DFT results

Q: What does r2SCAN+U give for triclinic V7P6O24 (space group P-1)?
A: The B0 is 128 GPa.

Q: What does r2SCANh give for tetragonal thallium gallium telluride (TlGaTe2) (space group I4/mcm)?
A: The net magnetic moment μ is 0.0 μB per atom.

Q: What does r2SCAN meta-GGA give for orthorhombic bismuth trifluoride?
A: The density ρ is 7.94 g cm⁻³, the decomposition energy (negative if stable) is -314 meV/atom and the cohesive energy Ec is 3.84 eV/atom.
Experimentally, BiF3 (cubic, Fm-3m) has a density of 8.3 g/cm³ (298 K). Experimentally, BiF3 (phase not stated) has a cohesive energy of 3.47 eV per atom (heats of formation).

Q: What does r2SCAN meta-GGA give for monoclinic Ga11ZnCo4(111) (space group P2/m) (remark: on the CoGa2 side of (111), nearest to Co)?
A: The dissociative adsorption barrier of gas-phase H2 (r2SCAN) is 0.036 eV.

Task: estimate the r2SCAN meta-GGA result for tetragonal In3ZnZr2(116) (space group I4_1md) (remark: on the first side of (116), N next to Zn and Zr, H to Zr).
Answer: energy of dissociatively adsorbed NH3 with adjacent fragments, using the r²SCAN functional -1.57 eV

Task: estimate the r2SCAN meta-GGA result for Tb3Ir3Ga8 (space group Immm) (remark: 4f moments left out).
Answer: net magnetic moment μ 0.0 μB per atom

Q: What does r2SCAN meta-GGA give for rhombohedral GaRh3Sc2 (space group R-3m)?
A: The formation energy from the elements is -0.9 eV/atom.

Task: estimate the r2SCAN meta-GGA result for triclinic yttrium pyrogermanate (Y2Ge2O7) (space group P-1).
Answer: shear elastic modulus 55 GPa and modulus of elasticity 145 GPa

Q: What does r2SCAN+rVV10, against HSE06's band edges give for Br at the Se position in monoclinic SiSeS (space group P2_1/c)?
A: The EC − ED is 1.57 eV, the acceptor ionisation energy (EA − EV) is 2.12 eV and the deepest defect level measured from the nearest band edge is 1.57 eV.

Q: What does r2SCAN meta-GGA give for Ruddlesden–Popper Zr2Ba3O7?
A: The density ρ is 6.08 g cm⁻³, the decomposition energy (negative if stable) is -1 meV/atom and the cohesive energy Ec is 6.59 eV/atom.

Q: What does HSE06 hybrid DFT give for orthorhombic SnGeO4 (space group Cmmm)?
A: The computed electronic band gap is 3.1 eV.

Q: What does r2SCAN meta-GGA give for tetragonal Al4Ru(113) (space group P-42_1c)?
A: The surface energy γ is 1.5 J/m².

Q: What does r2SCAN meta-GGA give for tetragonal CdMgGe2P4 (space group I-4)?
A: The density ρ is 3.79 g cm⁻³, the decomposition energy (negative if stable) is 0 meV/atom and the cohesive energy Ec is 3.30 eV/atom.

Task: estimate the r2SCAN meta-GGA result for Zn2TeO5 (space group C2/c).
Answer: cell volume per atom 11 Å3/atom

Task: estimate the r2SCAN+rVV10 result for La11Rh4In9 (space group Cmmm).
Answer: B0 57 GPa

Q: What does r2SCAN meta-GGA give for AlCr2S4 (space group Fd-3m) (remark: the magnetic order is undecided)?
A: The net magnetic moment μ is 1.0 μB per atom.

Q: What does r2SCAN meta-GGA give for orthorhombic IrFe5Hf6 (space group Cmmm)?
A: The maximum local magnetic moment is 1.32 Bohr magnetons, the saturation magnetic polarisation Js is 0.00 T, the abs((N_↑ − N_↓)/(N_↑ + N_↓)) at EF is 0.00 % and the ferromagnetic stabilization energy relative to the lowest competing magnetic order is -34 meV per magnetic atom.

Task: estimate the r2SCAN+rVV10 result for orthorhombic silicon diarsenide.
Answer: density ρ 4.23 g cm⁻³, decomposition energy (negative if stable) -29 meV/atom and cohesive energy Ec 3.75 eV/atom
Measurements on SiAs2 (Pbam) find a density of 4.3 g/cm³.

Q: What does an estimate of Ce³⁺'s light (PBEsol ΔSCF and a learned potential's force constants, scaled to measurement) give for rhombohedral barium magnesium carbonate (BaMg(CO3)2) (space group R-3c)?
A: The estimated Eem (Ce³⁺, 5d→4f) is 3.64 eV.

Q: What does r2SCAN meta-GGA give for monoclinic In8Ag8OTe15 (space group C2)?
A: The shear elastic modulus is 13 GPa and the modulus of elasticity is 36 GPa.

Q: What does r2SCAN+rVV10 give for orthorhombic GaSeCl (space group Pnnm)?
A: The cell volume per atom is 25 Å3/atom.

Task: estimate the r2SCAN meta-GGA result for the (310) surface of Hf4ZrC5 (space group I4/m) (remark: on (310), C next to Hf, H to C and Hf).
Answer: Ea(CH4* dissociation, r2SCAN) 1.24 eV, dissociative adsorption barrier of gas-phase CH4 (r2SCAN) 1.115 eV and r2SCAN TS energy for CH4 dissociation relative to the gas-phase molecule and clean surface 1.11 eV

Task: estimate the r2SCAN+rVV10 result for cubic NaCs2AsBr6 (space group Fm-3m).
Answer: cell volume per atom 33 Å3/atom

Task: estimate the HSE06+D3 result for roquesite (copper indium sulfide).
Answer: formation energy from the elements -0.6 eV/atom
In the lab, CuInS2 (I-42d) shows a formation enthalpy of -222 kJ/mol, or -0.574 eV per atom (give or take 0.034, from 902 to 1,110 K, by Knudsen-cell mass spectrometry).

Q: What does DFT-LDA give for orthorhombic HgHf2N (space group Cmcm)?
A: The net magnetic moment μ is 0.0 μB per atom.

Q: What does derived from HSE06, and from the study of self-trapping (r2SCAN, with the carrier's self-interaction removed), with any spin-orbit correction give for monoclinic Ti3GeO8 (space group P2/m)?
A: The computed energy gap, corrected for any spin-orbit coupling, minus the depth of the self-trapped hole (STH) state measured from the VBM is 2.29 eV.

Task: estimate the r2SCAN+rVV10 result for orthorhombic Ag2BaLi5 (space group Immm).
Answer: cell volume per atom 24 Å3/atom

Q: What does r2SCAN meta-GGA give for orthorhombic In5Y3(111) (space group Cmcm)?
A: The meta-GGA (r2SCAN) adsorption energy for *O is -2.262 eV.

Task: estimate the r2SCAN meta-GGA result for tetragonal IrNi3La2Si4 (space group P4mm).
Answer: density ρ 7.59 g cm⁻³, decomposition energy (negative if stable) 33 meV/atom, cohesive energy Ec 5.59 eV/atom and density of states at the Fermi level 0.58 per eV per atom

Q: What does the study of a defect (r2SCAN, against HSE06's band edges) give for interstitial N in Zr3SnO8 (space group P-43m)?
A: The defect formation energy (DFE) with EF at the center of the band gap, under defect-favoring growth conditions is 5.62 eV and the energy to form the interstitial from its elemental reservoir at a mid-gap Fermi level is 4.59 eV.

Task: estimate the HSE06 hybrid DFT result for rhombohedral barium cyanamide (BaCN2) (space group R-3m).
Answer: net magnetic moment μ 0.0 μB per atom

Q: What does r2SCAN meta-GGA give for tetragonal Pt2FeTi (space group P4/mmm)?
A: The density ρ is 14.28 g cm⁻³, the decomposition energy (negative if stable) is 14 meV/atom, the cohesive energy Ec is 5.94 eV/atom and the density of states at the Fermi level is 0.37 per eV per atom.